Calculated properties

Calculations on SrB6 (space group Pm-3m) (-1.5% uniaxial strain along [110]) with PET-OMat-S (machine-learned potential) yield a volume of 10 Å³/atom.
With r²SCAN-L, we obtain for MoPt3Cu2 (space group P4/mmm) a volume of 14 Å³/atom.
Calculations on trigonal Pb2BO3Br (space group P321) with PBEsol yield a volume of 20 Å³/atom.
Calculations on trigonal RaIrPtO6 (space group P312) with PBEsol yield a volume of 16 Å³/atom.
With HSE06, we obtain for monoclinic SrGaTaO5 (space group C2/c) (uniaxially strained by -1.5% along [010]) a volume of 14 Å³/atom.
Calculations on orthorhombic MnAl6 (uniaxially strained by -1.5% along [001]) with r²SCAN+rVV10 yield a volume of 15 Å³/atom.
As measured, Ni3Fe (Pm-3m) has a volume of 11.14 Å³/atom (diffraction). Calculations on Ni3Fe (space group Pmmn) with SevenNet-0 (machine-learned potential) yield a volume of 11 Å³/atom.
With PBEsol, we obtain for rhombohedral Ga3Al2P4Sb (space group R3m) ((11-20) plane strained biaxially by -2.25%) a volume of 21 Å³/atom.
Calculations on monoclinic RuPd3Ge4 (space group Pm) with SevenNet-l3i5 (machine-learned potential) yield a volume of 16 Å³/atom.
Calculations on orthorhombic RhIrNi2Al4 (space group Pmm2) with r2SCAN yield a volume of 13 Å³/atom.
Calculations on orthorhombic Y4Al5Zn (space group Amm2) with HSEsol yield a volume of 22 Å³/atom.
With PBE0, we obtain for Mg3BeN2O (space group P4/mmm) a volume of 10 Å³/atom.
As measured, C7H4BrNO (P21) at ambient pressure has a volume of 11.71 Å³/atom (100 K, diffraction). With r²SCAN+D3(BJ)-ATM, we obtain for monoclinic C7H4BrNO (space group P2_1) (external pressure of 1 GPa) a volume of 11 Å³/atom.
With HSE06, we obtain for orthorhombic HfMo5 (space group Cmmm) a volume of 16 Å³/atom.
With PBEsol, we obtain for tetragonal Cr2Mn3Al (space group P4/mmm) (external pressure of 2.5 GPa) a volume of 11 Å³/atom.
Calculations on monoclinic WMo3 (space group P2_1/m) with PET-OMat-S (machine-learned potential) yield a volume of 16 Å³/atom.